Computed values

Compound & Space group & System & Theory & Calculated band gap [eV] & lab value \\
\hline
In$_{4}$GeO$_{8}$ & C2/m & - & HSE06@PBE & 2.6 & - \\
2H-CuGaO$_{2}$ & P6$_{3}$/mmc & (0001)-plane biaxial strain: +1% & HSE06+D3(BJ)-ATM & 2.1 & unstrained CuGaO2 (phase not stated): optical gap 3.6 eV (direct absorption edge, at F and L points) \\
BaTeO$_{3}$ & P2$_{1}$/m & - & HSE06@PBE & 3.7 & optical gap 3.8 eV (from a Tauc plot for direct transitions, at an unstated temperature, by diffuse reflectance, on a powder) \\
InGa$_{2}$AlP$_{4}$ & Amm2 & (100)-plane biaxial strain: -3% & HSE06@PBE & 1.7 & - \\
In$_{2}$Si$_{2}$O$_{7}$ & C2/m & (001)-plane biaxial strain: +2% & GW (G0W0 from PBE) & 4.7 & - \\
BiPS3 & - & sheet & HSE06@PBE & 1.4 & - \\
GaScO$_{3}$ & R3c & - & DFT (PBE) & 3.6 & - \\
coloradoite (HgTe) & - & under an applied pressure of 3 GPa & HSE06 hybrid DFT & 0.0 & HgTe (zincblende, F-43m) at ambient pressure: band gap 0.0 eV (298 K, zero-gap, direct) \\
NbSiC$_{2}$ & P3m1 & (0001)-plane biaxial strain: +1% & r2SCAN meta-GGA & 0.0 & - \\
Sn$_{5}$Si$_{3}$ & P3m1 & +1.5% equibiaxial strain in (0001), other strain components zero & DFT (PBEsol) & 0.0 & - \\
LaGaO$_{3}$ & Imma & - & HSE06 hybrid DFT & 4.9 & LaGaO3 (orthorhombic perovskite, Pnma): band gap 4.4 eV \\
Sr2ZnWO6 & Fm-3m & at 4 GPa & rev-vdW-DF2 & 3.0 & - \\
Ta$_{2}$PAsO$_{10}$ & Pm & under an applied pressure of 10 GPa & DFT (PBE) & 0.0 & - \\
ZrOS & F$\bar{4}$3m & - & DFT (PBEsol) & 1.1 & - \\
Ca$_{2}$ZrSnO$_{6}$ & P4/mmm & - & PBE0@PBE & 4.9 & - \\
TaTiRu$_{2}$ & P4/mmm & (100)-plane biaxial strain: +1.5% & DFT-LDA & 0.0 & - \\
InSb$_{5}$Al$_{2}$N$_{8}$ & I$\bar{4}$m2 & lattice parameters set to InGa$_{5}$Al$_{2}$N$_{8}$ values & DFT (PBEsol) & 0.0 & - \\
InCu7O4 & C2/m & - & HSE06+D3(BJ) & 1.2 & - \\
InGa$_{4}$P$_{5}$ & R3m & under an applied pressure of 1 GPa & DFT (PBE) & 0.9 & - \\
TaZrTe$_{4}$ & P2/m & lattice parameters set to TaPtTe$_{4}$ values & PBE+D3(BJ) & 0.0 & - \\
SrSnZr2O6 & P4/mmm & - & HSE06@PBE & 4.2 & - \\
BaSrMnSnO$_{6}$ & P3m1 & - & r2SCAN meta-GGA & 2.7 & - \\
Cu1 Mg1 O2 & Amm2 & - & HSE06 hybrid DFT & 0.0 & - \\
HfZrSi$_{2}$O$_{8}$ & I$\bar{4}$m2 & - & HSE06@PBE & 7.0 & - \\